First-principles data

When CsKHgF6 (space group P3m1) (on the lattice of CsRbHgF6) is calculated with HSE06, the calculated band gap is 0.00 eV.

When Ti2Ba3Te6 (space group I4/mmm, no. 139) is calculated with r²SCAN (remark: doubtful: the cell isn't fully relaxed), the calculated band gap is 0.00 eV.

We ran GW (G0W0 from r2SCAN) on PtCaO3 (space group Cmcm, no. 63) and found that its calculated band gap is 2.87 eV.

In experiments on CdTe (F-43m), the band gap is 1.5 eV (zinc blende). We ran HSE06 on zinc-blende cadmium telluride and found that its calculated band gap is 1.52 eV.

When ordered CdIn1.5Ga0.5O4 (space group R-3m, no. 166) is calculated with HISS, the calculated band gap is 3.52 eV.

We ran HSE12s+SOC on CuIr2Ba (space group R3m, no. 160) and found that its calculated band gap is 0.00 eV.

As measured, Cd0.2Zn0.8S (alloy, F-43m) has a band gap of 3.25 eV (film, 190 nm, optical absorption). When ordered Cd0.2Zn0.8S (space group R3m, no. 160) (on the lattice of CdZn4Se5) is calculated with r²SCAN, the calculated band gap is 1.68 eV.

In the lab, NiAl (CsCl structure, Pm-3m) shows a band gap of 0 eV (metallic, no gap). When NiAl (space group Cmmm, no. 65) is calculated with HSE06, the calculated band gap is 0.00 eV.

When Au2AgKSe2 (space group C2/m, no. 12) is calculated with HSE06, the calculated band gap is 1.90 eV.

When Sn2Hf (space group Cmcm, no. 63) (-0.75% biaxial strain in the (001) plane) is calculated with r²SCAN, the calculated band gap is 0.00 eV.

When Ti2NAs (space group R3m, no. 160) is calculated with HSE06, the calculated band gap is 0.00 eV.

We ran HSE06 on RhPtMnHf (space group F-43m, no. 216) and found that its calculated band gap is 0.00 eV.